DFT results

WSe2 (space group P63mc) was studied in PET-OMat-S+D3(BJ) (machine-learned potential), where its lattice thermal conductivity (κ_xx + κ_yy + κ_zz)/3 at 300 K equals 31.30 W m-1 K-1, its lattice thermal conductivity perpendicular to the c axis at 300 K equals 46.37 W m-1 K-1, its c-axis lattice thermal conductivity at 300 K equals 1.177 W m-1 K-1 and its mean phonon thermal conductivity κ_ph at 300 K, excluding phonon-isotope scattering equals 33.88 W m-1 K-1. When WSe2 (P63/mmc) is measured, the thermal conductivity is 40 W/(m K) (in the basal plane, 295 K, time-domain thermoreflectance) and the thermal conductivity is 2.45 W/(m K) (along c, 295 K, time-domain thermoreflectance). When WSe2 (phase not stated) is measured, the thermal conductivity is 0.05 W/(m K) (along c, record low value, not typical of bulk crystal).
Within PBEsol, CdInBiTe (space group R3m) (remark: doubtful: two programs disagree under PBEsol) is found to have a lattice thermal conductivity (κ_xx + κ_yy + κ_zz)/3 at 300 K of 3.897 W m-1 K-1, a lattice thermal conductivity perpendicular to the c axis at 300 K of 3.922 W m-1 K-1 and a mean phonon thermal conductivity κ_ph at 300 K, excluding phonon-isotope scattering of 3.922 W m-1 K-1.
Within PET-OMAD-S (machine-learned potential), TiSi₂C₃ (space group P3m1, no. 156) (external pressure of 10 GPa) is found to have a lattice thermal conductivity (κ_xx + κ_yy + κ_zz)/3 at 300 K of 126.1 W m-1 K-1, a lattice thermal conductivity perpendicular to the c axis at 300 K of 159.4 W m-1 K-1, a c-axis lattice thermal conductivity at 300 K of 59.40 W m-1 K-1 and a mean phonon thermal conductivity κ_ph at 300 K, excluding phonon-isotope scattering of 142.6 W m-1 K-1.
ZrOSe (space group P4/nmm, no. 129) was studied in PET-MAD-S 1.6 (machine-learned potential), where its lattice thermal conductivity (κ_xx + κ_yy + κ_zz)/3 at 300 K equals 10.90 W m-1 K-1, its lattice thermal conductivity perpendicular to the c axis at 300 K equals 12.96 W m-1 K-1, its c-axis lattice thermal conductivity at 300 K equals 6.794 W m-1 K-1 and its mean phonon thermal conductivity κ_ph at 300 K, excluding phonon-isotope scattering equals 11.53 W m-1 K-1.